DFT results

Y₃Au₂In (space group P4/mmm, tetragonal), +1% biaxial strain in the (100) plane by DFT-HSE06 => volume per atom 25 Å³/atom
TiAuAl (space group P6̄m2, hexagonal) by DFT-r2SCAN => volume per atom 17 Å³/atom
L12 TiPd₃, +1% biaxial strain in the (001) plane by r²SCAN-L => volume per atom 15 Å³/atom [observed: unstrained TiPd3 (Pm-3m): volume 13.94 Å³/atom (diffraction)]
RePt₂ (space group Cmcm, orthorhombic) by DFT-r2SCAN => volume per atom 15 Å³/atom
ordered MgSe₀.₅S₀.₅ (space group P4̄m2, tetragonal), 1 + 1 superlattice by DFT (LDA) => volume per atom 24 Å³/atom
B₃P₂Sb (space group P4̄m2, tetragonal) by DFT-PBEsol => volume per atom 13 Å³/atom
BaAlNiGe₂ (space group F222, orthorhombic) by BEEF-vdW => volume per atom 21 Å³/atom
LiNbO3-type MgSnO₃ by PET-OMAD-S (machine-learned potential) => volume per atom 11 Å³/atom